Computed values

MACE-MPA-0 (machine-learned potential) gives Y2In3Al3 (Pmmm) a bulk modulus B of 59 GPa.
In the lab, unstrained GeO2 (P42/mnm) shows a volume of 9.26 Å³/atom (diffraction). AM05 gives rutile GeO2 (P4_2/mnm) (ε_[001] = +2%, uniaxial) an average volume per atom of 9.5 Å³ per atom.
LDA predicts that La2Y2PSbBi2 (P2/m) (-1.2% equibiaxial strain in (100)) has a density of states N(E) averaged over approximately E_F ± 0.2 eV of 0.169 states/eV per atom, an E_strained − E_unstrained of 2.549 meV atom⁻¹ and a mean biaxial stress (tension positive) of -1.159 GPa.
r2SCAN gives Ti2AlN (P6_3/mmc) (+0.5% equibiaxial strain in (0001)) an average volume per atom of 13.2 Å³ per atom.
rev-vdW-DF2 predicts that PbCd4SeTe4 (I4/mmm) has an E_f of -0.42 eV per atom.
PBEsol predicts that CdZnTe2 (R3m) (+6.75% [1-100]/[0001] shear strain) has a min. optical phonon freq. at Γ (imag. as negative) of 31.56 cm^-1.
MS2 predicts that CaCuGeSi2 (I4mm) (lattice parameters set to CaPtGeSi2 values) has a density of states N(E) averaged over approximately E_F ± 0.2 eV of 0.206 states/eV per atom.
r2SCAN predicts that ZrTi5Zn2In4 (I4mm) has an average volume per atom of 18.2 Å³ per atom.